DFT results

crystal  space group  case  functional  remark  result  experiment
SrLaAg2Ge2  P-3m1  -  PBEsol  -  resistivity times mean free path, ρλ (in the basal plane) 21.19 10⁻¹⁶ Ω m²; resistivity times mean free path, ρλ (along c) 22.60 10⁻¹⁶ Ω m²; Poisson's ratio (Hill average) 0.286; longitudinal speed of sound in a polycrystal 3.809 km/s; transverse speed of sound in a polycrystal 2.086 km/s; elastic Debye temperature 240.6 K  -
NiIr5  P4/mmm, #123  -1% biaxial strain parallel to (110)  r2SCAN  -  density of states within about 0.2 eV of the Fermi level 0.926 states/eV per atom; energy relative to the unstrained cell 5.082 meV/atom; mean in-plane stress, positive in tension -6.201 GPa  -
ordered Mg0.25Hg0.75S0.25Te0.75  Amm2, #38  -  HSE06  -  theoretical band gap 0.35 eV  -
ordered MgGe0.5Si0.5Sb2  I-4, #82  -  PBEsol  without LO-TO splitting  highest zone-center phonon 329 cm⁻¹  -
Al3Cu2Ni  Cmmm, #65  at the lattice parameters of PtCu2Al3  r2SCAN  -  phonon-limited resistivity at 300 K 9.1 μΩ cm  -
ordered In0.25Ga0.5Al0.25P  P-4m2, #115  -0.5% biaxial strain parallel to (001)  r2SCAN  -  lattice constant a 3.911 Å; lattice constant c 11.23 Å; density 3.916 g/cm³; mean distance to the nearest neighbour 2.388 Å; shortest distance from P to its first shell of neighbours 2.367 Å; longest distance from P to its first shell of neighbours 2.516 Å  -
WMo3N4  P-3m1  -  N12  -  volume 9.8 Å³ per atom  -
CdAg2GeTe2Se2  C2, #5  -  HSE12  -  theoretical band gap 1.00 eV  -
beta-silicon nitride  -  +0.5% biaxial strain parallel to (0001)  r2SCAN  without LO-TO splitting  highest zone-center phonon 1060 cm⁻¹  unstrained Si3N4 (P63/m): highest zone-centre phonon = 1047 cm⁻¹ (Raman)
SnHfSSe3  Cm, #8  -  rVV10  doubtful: it relaxed to a cell whose proportions differ from the given one's by over 8%  theoretical smallest direct gap 0.881 eV  -
WTaCN  Pmn21, #31  -  PBEsol  -  elastic Debye temperature 569.4 K  -
GaLaSi  P-6m2, #187  -  r2SCAN  doubtful: two programs disagree under PBEsol  volume 22.5 Å³ per atom  -